DFT results

Within r²SCAN, Ba3 Cu2 Ga3 [C2/m, #12] is found to have a formation energy from the elements of -0.3 eV/atom.

C14H14Cl2N2O4 [P2_1, #4] was studied in r2SCAN+rVV10, where its formation energy from the elements equals -0.3 eV/atom.

Ir6 Sc1 Si4 [P-6m2, #187] was studied in r²SCAN, where its formation energy from the elements equals -0.9 eV/atom.

K2 O11 Sc1 U3 [C2/c, #15] was studied in r2SCAN+U, where its formation energy from the elements equals -3.2 eV/atom.

Na5HfAs3 [P21/c] was studied in r²SCAN, where its formation energy from the elements equals -0.8 eV/atom.

Within r²SCAN, Ba1 In9 Sr2 [R-3m, #166] is found to have a formation energy from the elements of -0.4 eV/atom.

Within r2SCAN+rVV10, NiAuBi3 [P21/m] is found to have a formation energy from the elements of 0.0 eV/atom.

F2 O6 S2 Tl1 [P-3, #147] was studied in r2SCAN+rVV10, where its formation energy from the elements equals -1.4 eV/atom.

As measured, O1 Tl2 (R-3m) has a formation enthalpy of -179 kJ/mol. Within r2SCAN+rVV10, O1 Tl2 [R-3m, #166] is found to have a formation energy from the elements of -0.7 eV/atom.

Pb1 Pr2 Zn5 [Cmcm, #63] was studied in r²SCAN, where its formation energy from the elements equals -0.5 eV/atom.

In the lab, I1 Te2 Tl5 (I4/mcm) shows a formation enthalpy of -301.1 kJ/mol, or -0.3901 eV/atom (298 K, EMF). I1 Te2 Tl5 [I4/mcm, #140] was studied in r2SCAN+rVV10, where its formation energy from the elements equals -0.5 eV/atom.

Within r²SCAN, Au2 Ba1 Ca1 In2 [P-3m1, #164] is found to have a formation energy from the elements of -0.7 eV/atom.

Within r²SCAN, V4ZnGa3 [Pmna] is found to have a formation energy from the elements of -0.2 eV/atom.

C2H8NO2P [P2_1/c, #14] was studied in r2SCAN+rVV10, where its formation energy from the elements equals -0.7 eV/atom.

Within r²SCAN, Co1 Ga1 Nb1 Ru1 [F-43m, #216] is found to have a formation energy from the elements of -0.4 eV/atom.

Within r2SCAN+U, LiEuNiF6 [P-31c] is found to have a formation energy from the elements of -3.2 eV/atom.

Sb1 Ti2 [Pnma, #62] was studied in r²SCAN, where its formation energy from the elements equals -0.5 eV/atom.

Mn1 Ru1 Sn4 [I422, #97] was studied in r²SCAN, where its formation energy from the elements equals -0.1 eV/atom.

AgCdBr3 [P21/m] was studied in r2SCAN+rVV10, where its formation energy from the elements equals -0.8 eV/atom.

Ta6MoOs [I4/mmm] was studied in r²SCAN, where its formation energy from the elements equals -0.3 eV/atom.

Within r2SCAN+rVV10, KNaLaCl5 [C2/c] is found to have a formation energy from the elements of -2.4 eV/atom.

Y2Cu3Si [Pmm2] was studied in r²SCAN, where its formation energy from the elements equals -0.4 eV/atom.

Within r2SCAN+rVV10, Au1 Cs2 H1 [Cmcm, #63] is found to have a formation energy from the elements of -0.3 eV/atom.

Cu1 Li1 O12 P4 [Cc, #9] was studied in r²SCAN, where its formation energy from the elements equals -2.0 eV/atom.

InTeAt [P21/c] was studied in r2SCAN+rVV10, where its formation energy from the elements equals -0.4 eV/atom.

Cd2 Cl4 Cs3 F3 [Imm2, #44] was studied in r2SCAN+rVV10, where its formation energy from the elements equals -2.3 eV/atom.

Within r²SCAN, Ir6 Nb3 Zr1 [P2_1/m, #11] is found to have a formation energy from the elements of -0.7 eV/atom.

Within r²SCAN, C3 O1 S4 Sc8 [R-3m, #166] is found to have a formation energy from the elements of -1.9 eV/atom.

Ag2 Cl6 Hg1 K2 [C2/m, #12] was studied in r2SCAN+rVV10, where its formation energy from the elements equals -1.3 eV/atom.

Ga1 Ir1 U1 [P-62m, #189] was studied in r²SCAN, where its formation energy from the elements equals -0.8 eV/atom.

Ga1 Pt1 Sc2 [P2_1/m, #11] was studied in r²SCAN, where its formation energy from the elements equals -1.0 eV/atom.

Within r²SCAN, C1 La2 Mg1 Sn1 [P4/mmm, #123] is found to have a formation energy from the elements of -0.5 eV/atom.